Simulation summary

crystal & symmetry & system & theory & remark & result & measured \\
\hline
TiRh3 & Pm-3m & -3% uniaxial strain along [111] & DFT-r2SCAN & - & volume per atom 14 Å3/atom & unstrained TiRh3 (Pm-3m): volume 13.96 Å³/atom (diffraction) \\
TaGe & Cmcm & - & DFT (LDA) & doubtful: it includes the strain energy of another functional's geometry & ΔHf -0.1 eV per atom & - \\
Ca2LaNbO6 & R-3 & - & WC & - & theoretical Eg (direct) 3.595 eV & - \\
potassium sulfite (K2SO3) & P-3m1 & - & DFT (LDA) & doubtful: it includes the strain energy of another functional's geometry & ΔHf -2.0 eV per atom & formation enthalpy -266.9 kcal/mol (298 K) \\
ZnBiAsSe & R3m & with the lattice vectors of ZnInAsSe & DFT-HSE06 & - & theoretical VBM–CBM gap 0.4 eV & - \\
NbMoCN & P-6m2 & - & DFT-HSE06 & doubtful: it includes the strain energy of another functional's geometry & ΔHf -0.4 eV per atom & - \\
Sc2GeTe & P63/mmc & - & DFT-PBEsol & without LO-TO splitting & ω_max(Γ) 265 cm-1 & - \\
ordered W0.5Mo2.5Pt & P-4m2 & - & DFT-PBEsol & - & volume per atom 15 Å3/atom & - \\
PdNiAuIn & Pmmm & -2% biaxial strain in the (001) plane & DFT-HSE06 & without LO-TO splitting & ω_max(Γ) 208 cm-1 & - \\
MgY2F8 & C2/m & -1.5% axial strain in the [010] direction & DFT-r2SCAN & without LO-TO splitting & ω_max(Γ) 602 cm-1 & - \\
Ag2B & Immm & - & RPA@r2SCAN & - & ΔHf 0.9 eV per atom & - \\
Al4CoNi & P2/m & - & DFT-HSE06 & - & theoretical VBM–CBM gap 0.0 eV & - \\
KIF2 & P63/mmc & biaxial ε∥ = -3%, (10-10) plane & PET-MAD-S 1.6 (machine-learned potential) & - & minimum optical phonon frequency ω_min at the Γ point (imaginary modes negative) -40.81 cm-1 & - \\
WMoSiGe3 & Amm2 & - & DFT-HSE06 & doubtful: it includes the strain energy of another functional's geometry & ΔHf -0.1 eV per atom & - \\
γ-GaSe & R3m & -2% uniaxial strain along [1-100] & r2SCAN+D3(BJ) & - & theoretical VBM–CBM gap 1.5 eV & unstrained GaSe (R3m): band gap 2.0 eV \\
TiRh2Al3 & P4/mmm & +1.5% biaxial strain parallel to (001), zero out-of-plane strain & PET-OMat-S (machine-learned potential) & - & minimum optical phonon frequency ω_min at the Γ point (imaginary modes negative) 101.9 cm-1 & - \\
orthorhombic silver aluminate & - & - & DFT (LDA) & - & theoretical Eg (direct) 0.991 eV & - \\
Ba2ScO3F & P4/nmm & - & HSEsol & - & theoretical Eg (direct) 5.182 eV; hole effective mass mh* harmonically averaged over directions 2.231 m0 & - \\
InGa2Al2P5 & Imm2 & - & DFT-HSE06 & - & theoretical Eg (direct) 2.325 eV & - \\
CaZnSi & I41md & - & HISS & - & theoretical VBM–CBM gap 0.0 eV & - \\
BaSr5SSe3Te2 & Cm & -1.6% axial strain in the [100] direction & DFT-r2SCAN & without LO-TO splitting & ω_max(Γ) 191 cm-1 & - \\
ordered HgSi0.5Ge0.5Se & Pc & - & DFT-r2SCAN & doubtful: it relaxed to a cell whose proportions differ from the given one's by over 8% & ΔHf 0.0 eV per atom & - \\
sulfur dioxide (SO2) & P21 & at 1.5 gigapascals & HSE06+D3 & - & volume per atom 17 Å3/atom & SO2 (Aea2) at ambient pressure: volume 18.45 Å³/atom (143 K, diffraction) \\
RbMg4Sb3 & P4/mmm & - & DFT-r2SCAN & - & minimum optical phonon frequency ω_min at the Γ point (imaginary modes negative) 39.77 cm-1; average lattice thermal conductivity at 300 K 1.658 W m⁻¹ K⁻¹; 300 K lattice thermal conductivity (LTC) transverse to the c axis 2.236 W m⁻¹ K⁻¹; phonon thermal conductivity along the c-axis at 300 K 0.502 W m⁻¹ K⁻¹; average lattice thermal conductivity of the isotopically pure crystal at 300 K 1.724 W m⁻¹ K⁻¹ & - \\
Ba2ZnGe & R3m & - & BEEF-vdW & - & ΔHf -0.4 eV per atom & - \\
TiSn3Se8 & P2/m & - & rVV10 & - & bulk modulus 37 GPa & - \\
ScPd2Cu & P4/mmm & - & DFT-r2SCAN & - & ΔHf -0.7 eV per atom & - \\
Sn2Sb2Te5 & P-3m1 & - & rVV10 & - & elastic tensor component C33 48.70 GPa; elastic tensor component C44 31.76 GPa; Poisson's ratio (Hill) 0.244 & - \\
TaTiGeSi3 & C2 & - & DFT-PBEsol & without LO-TO splitting & ω_max(Γ) 403 cm-1 & - \\
CuAuSb4 & Fdd2 & - & DFT-r2SCAN & - & avg. distance from Au to its 6 NNs 2.775 angstrom & - \\
ThSe2Cl2 & C2/m & - & rVV10 & - & ΔHf -1.7 eV per atom & - \\
Rb2Ag2ThO4 & C2/m & - & DFT (LDA) & - & hole effective mass mh* harmonically averaged over directions 1.613 m0 & - \\